| crystal | symmetry | system | method | remark | result | expt. |
|---|---|---|---|---|---|---|
| trigonal Cr₂TiO₈ | P3̄m1 | - | r²SCAN+U+rVV10 | - | formation energy per atom -2.0 eV per atom | - |
| hexagonal Ti₄AlC₂Cl | P6₃/mmc | - | r2SCAN | - | ρ 4.21 g cm⁻³; decomposition energy (negative if stable) 96 meV atom⁻¹; cohesion energy 5.80 eV per atom; D(EF) 0.58 per eV per atom | - |
| tetragonal Na₃Ba₄O₂ | P4₂/mnm | - | r2SCAN | the magnetic order is undecided | magnetic moment per atom 0.0 μB/atom | - |
| half-Heusler LiZnAs | F-43m | - | r2SCAN | - | ρ 4.75 g cm⁻³; decomposition energy (negative if stable) -124 meV atom⁻¹; cohesion energy 2.59 eV per atom | density = 4.58 g/cm³ (zincblende) |
| tetragonal Ag₁₀AuTc(PO₄)₄ | I4̄ | - | HSE06 | - | computed energy gap 1.4 eV | - |
| monoclinic BiRuS | P2₁/c | - | r²SCAN+rVV10 | - | mean atomic volume 20 Å^3/atom | - |
| Cu2BeSiSe2S2 | Pc | - | derived from a search for surface states (r²SCAN) | - | bulk bandgap retention at the surface with a semilocal functional 97 % | - |
| cubic Na₂Sr₂(O₂)₃ | I2₁3 | - | r2SCAN | - | ρ 3.95 g cm⁻³; decomposition energy (negative if stable) 68 meV atom⁻¹; cohesion energy 3.95 eV per atom | - |
| monoclinic Na₂Dy₂Cu₄Sc₂S₉ | C2/m | - | DD-RSH-CAM | 4f levels left out | computed energy gap 1.8 eV | - |
| SrBi2O4 | C2/m | orbitals: Bi O Sr | r²SCAN+rVV10 | - | computed energy gap of a single layer in vacuum 3.60 eV | - |
| monoclinic HgMoO₄ | C2/c | - | r²SCAN+U | - | magnetic moment per atom 0.0 μB/atom | - |
| monoclinic AuSbO₄ | P2/m | - | HSE06 | - | computed minimum direct energy gap 3.16 eV | - |
| Ta2Te2O11 | C2/c | temperature: 1300, phases: crystal | r2SCAN | - | mean atomic volume of the crystalline phase from first-principles MD at 1300 K 12.17 Å^3/atom | - |
| tetragonal HgZnF₄ | I4₁/a | ISPIN = 1 | r2SCAN | - | mean atomic volume 13 Å^3/atom | - |
| orthorhombic Cs₂HgSe₂ | Pbam | - | r²SCAN+rVV10 | - | computed energy gap 2.3 eV | optical gap = 3.0 eV (at an unstated temperature, by diffuse reflectance, on a powder) |
| triclinic In₁₄Ge₆SeS₂₈ | P1̄ | - | r2SCAN | - | ρ 4.43 g cm⁻³; decomposition energy (negative if stable) 118 meV atom⁻¹; cohesion energy 3.43 eV per atom | - |